rigid-ion Morse (force field) predicts that tetragonal ZrO2 (P4_2/nmc) (remark: doubtful; without LO-TO splitting) has a maximum zone-center phonon frequency (no LO-TO splitting) of 714 1/cm. As measured, it has a highest zone-centre phonon of 648 cm⁻¹ (tetragonal, powder, Raman spectroscopy).

SCAN predicts that orthorhombic MgZrTiO5 (Amm2) (+1.5% shear, axes [100] and [010]) has a theoretical Eg of 3.4 eV.

MACE-MPA-0 (machine-learned potential) gives GeSi2 (C2/m) (+2.4% uniaxial strain along [100]) a minimum optical phonon frequency ω_min at the Γ point (imaginary modes negative) of 110.7 1/cm.

PET-MAD-S 1.6 (machine-learned potential) gives rhombohedral HfZr4CN4 (R3m) ((0001) in-plane biaxial strain of +1.5%) a V/N of 13 A^3/atom.

optB88-vdW predicts that monoclinic TaNbO5 (P2/m) ((001) in-plane biaxial strain of +2.4%) (remark: doubtful) has an effective mass of electrons of 1.28 mₑ.

PBE+U gives orthorhombic CaAg2CrF7 (Ima2) a V/N of 16 A^3/atom.

PET-OMat-S (machine-learned potential) gives trigonal In3Au2CuSn6 (P-3m1) a G_VRH of 8.30 GPa, a Hill-averaged Young's modulus of 22.86 GPa, an elastic stiffness coefficient c11 of 48.37 GPa, an elastic stiffness coefficient c12 of 31.17 GPa, an elastic stiffness coefficient c13 of 26.98 GPa and an elastic stiffness coefficient c33 of 28.91 GPa.

PBE+D4 predicts that CuS (P42/mmc) (+1.5% uniaxial strain along [110]) has a DOS near EF (about ±0.2 eV) of 0.385 states/eV per atom, a ⟨vF⟩ of 6.270 10⁵ m/s, a strain energy of -0.050 meV per atom and a uniaxial normal stress (compression negative) of -0.059 GPa.

HSE06@PBE gives B1 LiH a theoretical Eg of 4.0 eV.

PBEsol predicts that BaSrHfGeO6 (F-43m) has a G_VRH of 108.1 GPa, a Hill-averaged Young's modulus of 270.0 GPa, an elastic stiffness coefficient c11 of 315.6 GPa, an elastic stiffness coefficient c12 of 111.6 GPa and an elastic stiffness coefficient c44 of 112.3 GPa.

vdW-DF-cx gives orthorhombic ordered Sn0.5Ge0.5S (Cmc2_1) a minimum optical phonon frequency ω_min at the Γ point (imaginary modes negative) of -46.56 1/cm.

LDA gives a sheet of Al2TeSe (remark: doubtful) an E_vac − E_VBM of 5.6 eV.

HSE03 gives Ba2LaNbO6 (C2/m) (-0.8% biaxial strain in the (010) plane) a theoretical Eg of 4.3 eV.

LDA predicts that hexagonal AuInTe2 (P-6m2) has a V/N of 33 A^3/atom.

PET-OMat-S (machine-learned potential) predicts that cubic HfPdAl (F-43m) (remark: without LO-TO splitting) has a maximum zone-center phonon frequency (no LO-TO splitting) of 225 1/cm.

MACE-MPA-0 (machine-learned potential) gives trigonal IrCo2Ni (P3m1) a minimum optical phonon frequency ω_min at the Γ point (imaginary modes negative) of 92.16 1/cm.